First-principles data

[PBEsol] GeSe2 (C222_1, no. 20): volume = 29.7 Å^3/atom
[PBEsol] Co4ZrTaSi4 (Cmmm, no. 65), +0.8% biaxial strain in the (001) plane: volume = 12.9 Å^3/atom
[r²SCAN+D3(BJ)] CdY4Zn2Al (R-3m, no. 166): volume = 23.4 Å^3/atom
[rSCAN] L12 PdCu3 (Pm-3m, no. 221), at 1.5 GPa: volume = 12.3 Å^3/atom; vs expt.: PdCu3 (Pm-3m) at ambient pressure: volume 12.56 Å³/atom (diffraction)